{"compound": "ZrSSe", "space_group": "P3m1", "system": "sheet, 1 layer", "method": "HSE06@PBE", "computed band gap [eV]": 1.49, "observed": "ZrSSe (P-3m1): band gap = 1.46 eV (single crystal, n-type, approximate)"}
{"compound": "tetragonal zirconia", "system": "(100) surface, film thickness 3.6 Å", "method": "PBE0@PBE", "computed band gap [eV]": 6.13, "observed": "bulk ZrO2 (tetragonal, P42/nmc): band gap = 5.8 eV"}
{"compound": "LaNbO4", "space_group": "I41/a", "system": "(001) surface, 8.6 Å film", "method": "PBEsol", "computed band gap [eV]": 3.94, "observed": "bulk LaNbO4 (monoclinic fergusonite, C2/c): band gap = 4.35 eV (powder, UV-vis diffuse reflectance)"}
{"compound": "alpha-cristobalite-like carbon dioxide", "space_group": "P4₁2₁2, tetragonal", "system": "(100) surface, film thickness 4.0 Å", "method": "PBE0@PBE", "computed band gap [eV]": 7.51}
{"compound": "Ni2In3", "space_group": "P-3m1", "system": "(10-10) surface, 3.8 Å film", "method": "PBE", "computed band gap [eV]": 0.00}
{"compound": "InGa3Se4", "space_group": "P21/m", "system": "sheet, 2 layers", "method": "HSE06@PBE", "computed band gap [eV]": 2.06}
{"compound": "orthorhombic ordered Sn₀.₅Si₀.₅O₂", "space_group": "Cmmm, orthorhombic", "system": "(010) surface, film thickness 9.7 Å", "method": "HSE06@PBE", "computed band gap [eV]": 3.04}
{"compound": "trigonal ordered Cd₀.₅Zn₀.₅Te", "space_group": "P3m1, trigonal", "system": "(112̄0) surface, film thickness 8.8 Å", "method": "PBEsol", "computed band gap [eV]": 1.82}
{"compound": "CoNiSi4", "system": "(11-20) film, about 9 Å thick ({110} on the underlying cubic axes), with Ru for the outermost Co", "method": "PBEsol", "computed band gap [eV]": 0.00}
{"compound": "GaP (gallium phosphide)", "system": "(110) surface, film thickness 11.5 Å", "method": "HSE06@PBE", "computed band gap [eV]": 1.75, "observed": "GaP (F-43m): band gap = 2.24 eV (p-type)"}
{"compound": "trigonal Ti₄Al₂CN", "space_group": "P3̄m1, trigonal", "system": "(101̄0) surface, film thickness 7.8 Å", "method": "PBEsol", "computed band gap [eV]": 0.00}
{"compound": "hexagonal PrHg₂", "space_group": "P6/mmm, hexagonal", "system": "(112̄0) surface, film thickness 5.1 Å", "method": "r2SCAN", "remark": "not the ground state", "computed band gap [eV]": 0.00}
{"compound": "orthorhombic In₂AlBSb₂As₂", "space_group": "Cmm2, orthorhombic", "method": "PBE+D3(BJ)", "computed band gap [eV]": 0.00}
{"compound": "monoclinic Hf₂ZrS₆", "space_group": "C2/m, monoclinic", "method": "GLLB-SC", "computed band gap [eV]": 1.74}
{"compound": "monoclinic copper germanium sulfide", "system": "(010) surface, film thickness 16.7 Å", "method": "LDA", "computed band gap [eV]": 0.41, "observed": "bulk Cu2GeS3 (Cc): band gap = 1.65 eV (powder, 295 K, quantum-efficiency edge)"}
{"compound": "Al₂O₃ (alumina)", "system": "slab model of the (100) surface, thickness ≈ 12 Å", "method": "PBEsol", "computed band gap [eV]": 4.38}
{"compound": "HfZrTi6O16", "space_group": "Pmmm", "method": "HSEsol", "computed band gap [eV]": 3.42}
{"compound": "orthorhombic InGaAlSb₃", "space_group": "Imm2, orthorhombic", "system": "(100) surface, film thickness 11.1 Å", "method": "HSE06", "computed band gap [eV]": 1.07}
{"compound": "Sb4Se3Te3", "space_group": "Cm", "system": "sheet, 3 layers", "method": "HSE06@PBE", "computed band gap [eV]": 0.41, "observed": "bulk Sb2Se1.5Te1.5 (alloy): optical gap = 0.09 eV (optical properties)"}
{"compound": "rhombohedral ordered In₀.₅Ga₀.₅O", "space_group": "R3m, rhombohedral", "system": "nanosheet, 2L", "method": "HSE06@PBE", "computed band gap [eV]": 0.81}
{"compound": "rhombohedral BiSbSeTe₂", "space_group": "R3m, rhombohedral", "system": "nanosheet, 2L", "method": "HSE06@PBE", "computed band gap [eV]": 0.66}
{"compound": "orthorhombic PdSeS", "space_group": "Pca2₁, orthorhombic", "system": "(010) surface, film thickness 11.7 Å", "method": "r2SCAN", "computed band gap [eV]": 0.45, "observed": "bulk PdSeS (PdS2 type): band gap = 0.65 eV"}
{"compound": "rhombohedral ordered Si₀.₅Ge₀.₅", "space_group": "R3̄m, rhombohedral", "system": "(0001) surface, film thickness: 19.4 Å, termination: H", "method": "PBE0@PBE", "computed band gap [eV]": 2.01, "observed": "Si0.5Ge0.5 (alloy, amorphous): optical gap = 1.45 eV (film, hydrogenated a-Si,Ge:H, about 50 at.% Ge, glow discharge, Tauc plot)"}
{"compound": "karrooite (magnesium dititanate)", "space_group": "Cmcm, orthorhombic", "system": "(001) surface, film thickness 15.2 Å", "method": "GLLB-SC", "computed band gap [eV]": 4.49, "observed": "bulk MgTi2O5 (pseudobrookite, Cmcm): band gap = 3.4 eV"}
{"compound": "Al2Cu", "space_group": "P-3m1", "system": "(11-20) surface, 7.1 Å film", "method": "r2SCAN+rVV10", "computed band gap [eV]": 0.00, "observed": "bulk Al2Cu (Al2Cu type, I4/mcm): band gap = 0 eV (a metal, no gap)"}
{"compound": "orthorhombic SrAg₂", "space_group": "Imma, orthorhombic", "system": "(110) surface, film thickness 8.0 Å", "method": "PBE", "computed band gap [eV]": 0.00}
{"compound": "In2AlGaS6", "space_group": "R3", "method": "PBEsol", "computed band gap [eV]": 0.91}
{"compound": "orthorhombic In₂AlP₂As", "space_group": "Imm2, orthorhombic", "system": "(010) surface, film thickness 12.4 Å", "method": "rev-vdW-DF2", "computed band gap [eV]": 1.12}
{"compound": "Cs2O", "space_group": "R-3m", "method": "r2SCAN", "computed band gap [eV]": 0.78, "observed": "band gap = 2.1 eV (n-type, approximate)"}
{"compound": "beta-gallium(III) selenide", "method": "HSE06@PBE", "computed band gap [eV]": 1.81, "observed": "band gap = 2.28 eV (optical absorption edge)"}
{"compound": "PbSe (lead selenide)", "system": "nanosheet", "method": "PBE", "computed band gap [eV]": 1.29}
{"compound": "monoclinic SnGeSi", "space_group": "C2/m, monoclinic", "system": "(100) surface, film thickness: 12.4 Å, termination: H", "method": "PBE", "computed band gap [eV]": 0.39}